Formula; Space group; Case; lab value; Theory; Remark; Result
magnesium chromate(VI); #63; uniaxially strained by -2% along [001]; -; DFT (PBEsol); -; "hole mass (harmonic mean over directions) 2.034 m_e; energy relative to the unstrained cell 1.518 meV/atom; uniaxial stress, positive in tension -1.721 GPa"
BaCaTi2O6; P4/mmm; +2% uniaxial strain along [001], other dimensions held; -; PW91; doubtful; hole mass (harmonic mean over directions) 1.183 m_e
ordered W0.75Mo0.25S0.5Se1.5; #156; uniaxially strained by +1.2% along [11-20]; -; PBE+D3(BJ); -; "hole mass (harmonic mean over directions) 0.956 m_e; energy relative to the unstrained cell 1.553 meV/atom; uniaxial stress, positive in tension 2.290 GPa"
ordered NaTa0.5Nb0.5O3; #225; uniaxially strained by -1% along [110]; -; DFT (PBEsol); doubtful; hole mass (harmonic mean over directions) 1.598 m_e
Li2OS; #186; -; -; r2SCAN meta-GGA; -; hole mass (harmonic mean over directions) 1.134 m_e
magnesia; -; +3% biaxial strain in (001), no Poisson relaxation; -; DFT (PBE); -; "hole mass (harmonic mean over directions) 0.821 m_e; energy relative to the unstrained cell 17.27 meV/atom; mean in-plane stress, positive in tension 8.869 GPa"
platinum(IV) selenide; -; two-dimensional (2D) nanosheet, in-plane uniaxial ε = +1%, ⊥ shortest lattice translation, other dimensions kept constant; -; LDA (VWN); doubtful; hole mass (harmonic mean over directions) 3.134 m_e
ordered PbZr0.5Ti0.5O3; #99; (100) plane strained biaxially by -1%; -; rev-vdW-DF2; -; "hole mass (harmonic mean over directions) 0.536 m_e; energy relative to the unstrained cell 1.815 meV/atom; mean in-plane stress, positive in tension -2.153 GPa"
ordered Hf0.5Zr0.5SiO4; #35; at the lattice parameters of HfZrTi2O8; -; DFT-LDA; -; hole mass (harmonic mean over directions) 2.597 m_e
cadmium(II) telluride; -; -; hole mass 0.72 mₑ (of the heavy hole), shear modulus 14.2 GPa, Young's modulus 37 GPa (zincblende), C11 53.5 GPa (cubic), C12 36.5 GPa (cubic, single crystal, 300 K, ultrasonic or resonance frequency); DFT-LDA; -; "hole mass (harmonic mean over directions) 0.126 m_e; shear modulus (Hill average) 15.32 GPa; Young's modulus (Hill average) 41.39 GPa; elastic constant C11 58.46 GPa; elastic constant C12 40.05 GPa"
Bi2STe2; -; two-dimensional (2D) nanosheet, both in-plane lattice constants changed by +1%; -; DFT (PBEsol); -; hole mass (harmonic mean over directions) 0.353 m_e
Nb2O10TaV; #6; uniaxially strained by -2% along [010]; -; PBEsol+U; doubtful: the differences between the cells may be largely numerical noise or rounding; hole mass (harmonic mean over directions) 2.565 m_e